| Crystal | Space group | Case | experimental value | Theory | Result |
|---|---|---|---|---|---|
| tetragonal MgPd6W | P4/mmm, no. 123 | - | - | HSE06 | minimum optical phonon frequency ω_min at the Γ point (imaginary modes negative) 99.62 cm-1 |
| In4Al2PSb5 | P3m1 | - | - | GAM | minimum optical phonon frequency ω_min at the Γ point (imaginary modes negative) 24.42 cm-1 |
| rhombohedral MoO6Zn3 | R3, no. 146 | biaxial ε_∥ = +2%, (0001) plane | - | PBEsol | minimum optical phonon frequency ω_min at the Γ point (imaginary modes negative) 57.61 cm-1; orientationally averaged electronic relative permittivity ε_r,∞ 5.213; n_avg (long-wavelength limit, mean over directions) 2.283; birefringence n_∥ − n_⊥ relative to the optic axis -0.253 |
| Ti2PdAgAl2 | P-6m2 | - | - | PBEsol | minimum optical phonon frequency ω_min at the Γ point (imaginary modes negative) 78.25 cm-1; ρ_ab (phonon-limited, 300 K) 116.7 uOhm cm; c-axis electron-phonon resistivity at 300 K 20.37 uOhm cm; total EPC strength λ 0.583; 300 K electron mean free path 2.456 nm |
| tetragonal BaGe2SiZn | I4mm, no. 107 | - | - | PBEsol | minimum optical phonon frequency ω_min at the Γ point (imaginary modes negative) 98.74 cm-1; ρ_ab (phonon-limited, 300 K) 10.37 uOhm cm; c-axis electron-phonon resistivity at 300 K 91.47 uOhm cm; total EPC strength λ 0.467; 300 K electron mean free path 9.845 nm |
| tetragonal CdCo2NNi | P4/mmm, no. 123 | - | - | PET-OMat-S (machine-learned potential) | minimum optical phonon frequency ω_min at the Γ point (imaginary modes negative) 145.1 cm-1 |
| TiCuAl3 | P3m1 | - | - | PBEsol | minimum optical phonon frequency ω_min at the Γ point (imaginary modes negative) 133.9 cm-1 |
| CuBS2 | I-42d | +2.25% biaxial strain in the (100) plane | - | PBEsol | minimum optical phonon frequency ω_min at the Γ point (imaginary modes negative) 101.0 cm-1; orientationally averaged electronic relative permittivity ε_r,∞ 8.693; n_avg (long-wavelength limit, mean over directions) 2.948 |
| trigonal HgMg2Te6Zn3 | P3m1, no. 156 | - | - | PBEsol | minimum optical phonon frequency ω_min at the Γ point (imaginary modes negative) 18.78 cm-1 |
| rhombohedral GaIn4P2Sb3 | R3m, no. 160 | biaxial ε_∥ = +2%, (0001) plane | - | r2SCAN | minimum optical phonon frequency ω_min at the Γ point (imaginary modes negative) 29.20 cm-1 |
| hexagonal PPdY | P6_3/mmc, no. 194 | +3% (0001) biaxial strain, out-of-plane dimension fixed | - | r2SCAN | minimum optical phonon frequency ω_min at the Γ point (imaginary modes negative) 55.37 cm-1 |
| tetragonal S2Te | P4_12_12, no. 92 | - | - | PBEsol | minimum optical phonon frequency ω_min at the Γ point (imaginary modes negative) 49.12 cm-1 |
| tetragonal Al2AsCuS2 | I-4m2, no. 119 | - | - | PBEsol | minimum optical phonon frequency ω_min at the Γ point (imaginary modes negative) 74.05 cm-1 |
| rhombohedral O2SiV | R-3m, no. 166 | - | - | PBEsol | minimum optical phonon frequency ω_min at the Γ point (imaginary modes negative) 200.8 cm-1 |
| monoclinic AuGeP3Si | Cm, no. 8 | - | - | r2SCAN | minimum optical phonon frequency ω_min at the Γ point (imaginary modes negative) 26.80 cm-1 |
| trigonal AlGa2PSb2 | P3m1, no. 156 | biaxial ε_∥ = -2%, (10-10) plane | - | r2SCAN | minimum optical phonon frequency ω_min at the Γ point (imaginary modes negative) 44.16 cm-1 |
| rhombohedral Al2As3In2P | R3m, no. 160 | +3.38% [1-100]/[11-20] shear strain | - | PET-OMat-S+D3(BJ) (machine-learned potential) | minimum optical phonon frequency ω_min at the Γ point (imaginary modes negative) 37.97 cm-1 |
| B2 InPd | - | uniaxially strained by -0.8% along [110] | - | SevenNet-l3i5 (machine-learned potential) | minimum optical phonon frequency ω_min at the Γ point (imaginary modes negative) 123.0 cm-1 |
| trigonal Al2GaN4Sc | P3m1, no. 156 | uniaxially strained by -1% along [0001] | - | PBEsol | minimum optical phonon frequency ω_min at the Γ point (imaginary modes negative) 115.9 cm-1; directionally averaged lattice thermal conductivity κ_L at 300 K 67.97 W m⁻¹ K⁻¹; lattice thermal conductivity κ_⊥ (normal to c) at 300 K 86.00 W m⁻¹ K⁻¹; lattice thermal conductivity parallel to c (300 K) 31.89 W m⁻¹ K⁻¹; average κ_L at 300 K (isotopically pure) 69.46 W m⁻¹ K⁻¹ |
| rhombohedral ordered Zn0.25Hg0.75Te | R3m, no. 160 | - | - | r2SCAN | minimum optical phonon frequency ω_min at the Γ point (imaginary modes negative) 17.83 cm-1; lattice thermal conductivity κ_⊥ (normal to c) at 300 K 1.044 W m⁻¹ K⁻¹ |
| orthorhombic GaLiSSe | I2_12_12_1, no. 24 | biaxial ε_∥ = -0.75%, (001) plane | - | PBEsol | minimum optical phonon frequency ω_min at the Γ point (imaginary modes negative) 82.25 cm-1; orientationally averaged electronic relative permittivity ε_r,∞ 5.571; n_avg (long-wavelength limit, mean over directions) 2.360 |
| trigonal Ag2S2Sr | P-3m1, no. 164 | - | - | HSE06 | minimum optical phonon frequency ω_min at the Γ point (imaginary modes negative) 65.32 cm-1 |
| SrHOCl | P63mc | - | - | PBEsol | minimum optical phonon frequency ω_min at the Γ point (imaginary modes negative) 43.19 cm-1; orientationally averaged electronic relative permittivity ε_r,∞ 2.854; n_avg (long-wavelength limit, mean over directions) 1.689; birefringence n_∥ − n_⊥ relative to the optic axis -0.023 |
| SrZnO2 | R-3m | - | - | PBEsol | minimum optical phonon frequency ω_min at the Γ point (imaginary modes negative) 117.5 cm-1 |
| rhombohedral Pb3Se3SnTe | R3m, no. 160 | biaxial ε_∥ = -3%, (0001) plane | - | PBEsol | minimum optical phonon frequency ω_min at the Γ point (imaginary modes negative) 40.87 cm-1 |
| monoclinic Na2S3SeSiSr | Cm, no. 8 | - | - | HSE06 | minimum optical phonon frequency ω_min at the Γ point (imaginary modes negative) 70.82 cm-1 |
| ZrTiCo2Cu2In2 | P-4m2 | - | - | PBEsol | minimum optical phonon frequency ω_min at the Γ point (imaginary modes negative) 62.90 cm-1 |
| tetragonal CCaNZn | P4/nmm, no. 129 | - | - | MACE-MPA-0 (machine-learned potential) | minimum optical phonon frequency ω_min at the Γ point (imaginary modes negative) 83.83 cm-1 |
| orthorhombic Ru3SiZn2 | Cmmm, no. 65 | same cell size and shape as Ru3Al2Si | - | r2SCAN | minimum optical phonon frequency ω_min at the Γ point (imaginary modes negative) 67.73 cm-1 |
| monoclinic Au3Pt | C2/m, no. 12 | - | - | HISS | minimum optical phonon frequency ω_min at the Γ point (imaginary modes negative) 64.79 cm-1 |
| orthorhombic Br2ClRb3 | Cmcm, no. 63 | same cell size and shape as Cs3Br2Cl | - | r2SCAN | minimum optical phonon frequency ω_min at the Γ point (imaginary modes negative) 15.23 cm-1; orientationally averaged electronic relative permittivity ε_r,∞ 2.187; n_avg (long-wavelength limit, mean over directions) 1.479 |
| argutite (GeO2) | - | uniaxially strained by +2% along [110] | unstrained GeO2 (P42/mnm): electronic permittivity 4.1 (in the basal plane); unstrained GeO2 (crystalline, 6-coordinated Ge, P42/mnm): refractive index 2.016 (at 589 nm, mean over crystal directions if anisotropic) | r2SCAN+D3(BJ) | minimum optical phonon frequency ω_min at the Γ point (imaginary modes negative) 168.4 cm-1; orientationally averaged electronic relative permittivity ε_r,∞ 4.014; n_avg (long-wavelength limit, mean over directions) 2.003 |